Task: estimate the PBE+D3 result for 4H-tin(IV) sulfide (-0.8% biaxial strain in the (0001) plane).
Answer: calculated electronic band gap 1.0 eV
Experiment gives unstrained SnS2 (4-layer polytype, P63mc) a band gap of 2.22 eV (optical absorption).

Task: estimate the DFT-PBEsol result for a two-dimensional crystal of tin(IV) selenide (SnSe2).
Answer: ΔEf -0.3 eV per atom

Q: What does DFT-PBEsol give for Cu3SbS4 (I-43m)?
A: The average DOS within approximately ±0.2 eV of the Fermi level is 0.277 states/eV per atom.

Q: What does rigid-ion Morse (force field) give for ordered Mg0.5Zn0.5O (P3m1) (-2% biaxial strain in the (10-10) plane)?
A: The volume per atom is 12 Å³ per atom.

Task: estimate the DFT-PBE result for SnHf3O8 (P4/mmm).
Answer: volume per atom 11 Å³ per atom

Task: estimate the DFT (r2SCAN) result for cesium iodide (CsI) (Fm-3m) (+3% biaxial strain in the (001) plane, other dimensions held).
Answer: directional harmonic mean hole mass ⟨1/mh*⟩⁻¹ 1.480 mₑ, ΔE vs. the undeformed cell 7.227 meV atom⁻¹ and direction-averaged in-plane stress σip (positive for tension) 0.626 GPa

Q: What does PBE+D3(BJ) give for NbW2MoS8 (Imm2) (-1.5% uniaxial strain along [001])?
A: The a is 3.203 Å, the b-axis length is 23.95 Å, the c is 5.446 Å, the theoretical density is 6.465 g/cm^3, the mean nearest-neighbor separation is 2.403 Å and the min. W–1NN distance is 2.402 Å.

Task: estimate the PET-OMat-S (machine-learned potential) result for cubic rhenium trioxide (+1% biaxial strain in the (110) plane).
Answer: minimum optical phonon frequency ω_min at the Γ point (imaginary modes negative) 323.3 cm⁻¹

Q: What does DFT-PBEsol give for HfSi3C4 (P3m1) (remark: doubtful)?
A: The directional harmonic mean hole mass ⟨1/mh*⟩⁻¹ is 0.623 mₑ.

Task: estimate the Stillinger-Weber (force field) result for Zn7S4Se3 (R3m) (R3m order with 29% unlike pairs).
Answer: volume per atom 21 Å³ per atom

Task: estimate the PBE+D3(BJ) result for PdNiTe4 (P2/m).
Answer: volume per atom 23 Å³ per atom

Task: estimate the DFT-PBE result for CsCl-type MnHg (Pm-3m).
Answer: average DOS within approximately ±0.4 eV of the Fermi level 0.609 states/eV per atom and maximum site-projected spin moment 3.818 μB
In the lab, it shows an ordered moment of 3.9 μB (for Mn, neutron diffraction).